First-principles data

We ran r2SCANh on α-LiIO3 and found that its high-frequency relative permittivity is 3.29. Experimentally, LiIO3 (P63) has an electronic permittivity of 3.61 (in the basal plane, measured optical dielectric tensor).
When spinel ZnCo2O4 is calculated with r2SCAN+U, the a is 8.068 Å. As measured, ZnCo2O4 (Fd-3m) has a = 8.047 Å (spinel).
When cubic TlMnCl3 is calculated with DFT-r2SCAN, the E_form is -1.47 eV/atom.
We ran vdW-DF-cx on beta-K3AlF6 and found that its a is 13.371 Å and its c-axis lattice parameter is 8.633 Å.
When chalcopyrite AgGaS2 is calculated with DFT-r2SCAN, the orientation-averaged shear modulus G is 19.9 GPa, the polycrystalline Young's modulus E is 54.3 GPa, the isotropic transverse contraction ratio is 0.367, the elastic stiffness coefficient c11 is 88.9 GPa, the elastic stiffness coefficient c12 is 60.3 GPa and the elastic stiffness coefficient c13 is 59.1 GPa. In experiments on it, the shear modulus is 19 GPa, the Young's modulus is 52 GPa, the Poisson's ratio is 0.37, the C11 is 87.9 GPa (chalcopyrite, Brillouin scattering), the C12 is 56 GPa (average of published measurements) and the C13 is 59.2 GPa (chalcopyrite, Brillouin scattering).
When KPb2Cl5 in P21/c is calculated with DFT-r2SCAN (remark: it relaxed far from the starting structure), the calculated smallest direct gap is 4.22 eV. Measurements on KPb2Cl5 (P21/c) find a band gap of 4.79 eV (monoclinic).
We ran DFT (LDA) on normal spinel MgAl2O4 and found that its a is 8.023 Å. As measured, it has a = 8.084 Å (spinel).
When K2Si4O9 wadeite is calculated with r2SCAN+D3, the E_form is -2.91 eV/atom. Measurements on K2Si4O9 (phase not stated) find a formation enthalpy of -1035 kcal/mol (298 K, crystalline, from the elements).
When Ag2WO4 in Pnn2 is calculated with MS2 (remark: without LO-TO splitting), the maximum zone-center phonon frequency (no LO-TO splitting) is 873 1/cm. In the lab, Ag2WO4 (Fd-3m) shows a highest zone-centre phonon of 912 cm⁻¹ (powder, micro-Raman).
We ran DFT-PBE on Nd2Ti2O7 in No. 4 and found that its a is 7.693 Å, its cell parameter along the b axis is 5.527 Å, its c-axis lattice parameter is 13.299 Å and its β is 98.42 degrees. Experimentally, it has a = 7.67, b = 5.46, c = 12.99 Å (on the paper's own axes).
We ran DFT-HSE06 on Li3NiCoMnO6 in No. 5 and found that its highest zone-centre mode frequency (LO/TO splitting included) is 715 1/cm.
We ran DFT-PBEsol on Ca4GdO(BO3)3 in No. 8 and found that its elastic stiffness coefficient c33 is 163 GPa, its elastic stiffness coefficient c44 is 27.8 GPa and its elastic stiffness coefficient c66 is 50.2 GPa.